Computed values

1. Cu4 Ni1 in No. 139: DFT (LDA) volume 10.7 Å³/atom
2. K2Ag2TiS4 in P2, C222 order with 50% unlike pairs: DFT-PBEsol volume 23.2 Å³/atom
3. In2Te in Cmcm, at 4 GPa: hybrid DFT (HSE06) volume 27.7 Å³/atom
4. Cs2FeSe2O6 in R-3m: DFT-PBEsol volume 17.1 Å³/atom
5. Al2 Ni1 Rh1 in No. 225: DFT (LDA) volume 12.2 Å³/atom
6. scheelite-type lutetium vanadate in No. 88: PET-OMat-S (machine-learned potential) volume 11.6 Å³/atom; vs observed: LuVO4 (I41/amd): volume = 12.80 Å³/atom (298 K, diffraction)
7. carbon dioxide in No. 167, under 1 GPa: HSE06+D3 volume 13.7 Å³/atom; vs observed: CO2 (Pa-3) at ambient pressure: volume = 14.82 Å³/atom (150 K, diffraction)
8. Au1 Pt2 Sn4 in No. 166, (0001) plane strained biaxially by +1%: PET-OMat-S (machine-learned potential) volume 23.1 Å³/atom
9. Co4 Ir1 Ni2 in No. 160: DFT-PBEsol volume 11.2 Å³/atom
10. CIN in R3m, at 4 GPa: r²SCAN+D3(BJ)-ATM+SOC volume 20.4 Å³/atom
11. Be8CoIrAl2 in P-4m2, at 3 GPa: hybrid DFT (HSE06) volume 8.9 Å³/atom
12. TaCo4Al5 in P4/mmm: hybrid DFT (HSE06) volume 12.2 Å³/atom